First-principles data

When ordered NiSi0.25Ge0.75 [Pm, no. 6] ((010) plane strained biaxially by +3%, remaining dimensions unchanged) is calculated with DFT (LDA), the density of states within about 0.2 eV of the Fermi energy is 0.295 states/eV per atom and the average in-plane stress (σ_xx + σ_yy)/2 (tensile > 0) is 9.835 GPa. When MoTi4HfSi4 [P4/m, no. 83] (-2.4% axial strain in the [110] direction) is calculated with DFT (r2SCAN), the mean atomic volume is 15.2 Å^3/atom. We ran HSE06+D3 on LiH3N3C3Se3Cl [R3m] (at 8 GPa) and found that its unit-cell parameter a is 8.508 Å, its lattice parameter c is 9.506 Å, its density ρ is 3.013 g/cm3, its mean distance to the closest neighbouring atom is 1.392 Å, its min. H–1NN distance is 1.019 Å and its maximum first-shell H–neighbour separation r_max is 1.019 Å. We ran DFT-PBEsol on CoFeSi [Pnma, no. 62] (remark: doubtful: the run may have ended in a false, metastable or unconverged electronic or spin state) and found that its density of states within about 0.4 eV of the Fermi energy is 1.130 states/eV per atom, its spin polarization around the Fermi energy is -28.68 % and its largest local magnetic moment (spin contribution) is 1.464 μ_B. When SbGaSeTe2 [R3m, no. 160] (at p = 2 GPa) is calculated with vdW-DF-C09, the mean atomic volume is 26.5 Å^3/atom. When C10H10AgN2S8 [P-1, no. 2] is calculated with r²SCAN+D3(BJ), the ΔE_f is -0.01 eV atom⁻¹. When Ba2AuKSb2 [P-6m2, no. 187] is calculated with r²SCAN+SOC, the density of states within about 0.4 eV of the Fermi energy is 0.487 states/eV per atom. We ran HSE12 on Cs2SnCl2At2 [I4/mmm] and found that its calculated band gap is 2.32 eV. When FeTlO3 [R-3] is calculated with DFT-PBEsol (remark: doubtful: it relaxed to a cell whose proportions differ from the given one's by over 8%), the optical reflectivity at a wavelength of 589 nm is 35.24 %, the RI at 589 nm is 2.576, the Im(ñ) at 589 nm is 1.768, the RI at 193 nm is 1.491 and the Im(ñ) at 193 nm is 1.538. When Ni2LaGe2 (I4/mmm) is measured, a = 4.186, c = 9.904 Å (ThCr2Si2-type body-centred tetragonal, 300 K, powder XRD). When Ni2LaGe2 [I4/mmm, no. 139] is calculated with DFT-PBEsol, the density ρ is 7.895 g/cm3, the mean distance to the closest neighbouring atom is 2.533 Å, the unit-cell parameter a is 4.141 Å, the lattice parameter c is 9.849 Å and the mean distance d_avg of the 16 nearest atoms from the La site is 3.216 Å. When HgK2GeSe4 [I-42m, no. 121] is calculated with MACE-MPA-0+D3(BJ) (machine-learned potential), the mean atomic volume is 27.3 Å^3/atom. We ran DFT-PBEsol on lanthanum zirconium oxide [C2/m, no. 12] (-1.5% (001) biaxial strain) (remark: doubtful) and found that its hole conductivity effective mass (directional harmonic mean) is 1.582 m0. When Li2HgGeS2Se2 [Fmm2] is calculated with GW (G₀W₀@HSE06), the calculated direct gap E_g,dir is 2.807 eV. When YbCs2BrCl3 [C2/m, no. 12] is calculated with DFT-PBEsol, the mean atomic volume is 35.6 Å^3/atom. We ran DFT (r2SCAN) on Cd3Zn2S3Se2 [Imm2, no. 44] and found that its ΔE_f is -0.82 eV atom⁻¹. When NiFeBaP2 [F222, no. 22] is calculated with DFT (r2SCAN), the compression modulus is 76 GPa. We ran vdW-DF2 on elemental bromine [I4/mmm, no. 139] and found that its density of states within about 0.2 eV of the Fermi energy is 0.559 states/eV per atom and its mean magnitude of the group velocity on the Fermi surface is 10.18 10⁵ m/s. We ran PBEsol+DMFT on 1T-vanadium(IV) selenide (at p = 1.5 GPa) and found that its largest screened d-shell local moment in the paramagnetic phase is 0.626 μ_B, its maximum equal-time d-shell moment is 1.939 μ_B and its mass enhancement factor is 1.607. When Y6In3O2 [I4/mmm] (+1.6% biaxial strain in the (001) plane) is calculated with hybrid DFT (HSE06), the calculated band gap is 0.00 eV. When Al6GaInFe8 [Fmmm, no. 69] (NSP calculation) is calculated with BEEF-vdW, the density of states within about 0.4 eV of the Fermi energy is 1.462 states/eV per atom. We ran hybrid DFT (HSE06) on InGaAsSb [Pmmn] (remark: doubtful: it includes the strain energy of another functional's geometry) and found that its ΔE_f is 0.01 eV atom⁻¹. We ran TASK on SnCdMg4S6 [P2/m, no. 10] (using the Mg4CdZnS6 cell parameters) and found that its electron effective mass is 0.38 m0. When Bi8Te3 [R-3m, no. 166] (-3% axial strain in the [0001] direction) is calculated with HSE06+D3(BJ), the calculated band gap is 0.00 eV. When Ga2In2PSb3 [P4mm, no. 99] is calculated with hybrid DFT (HSE06) (remark: doubtful: the cells may differ in a second way, such as a distortion that only some of them made, so their differences needn't come from the stated change), the density of states within about 0.2 eV of the Fermi energy is 0.420 states/eV per atom.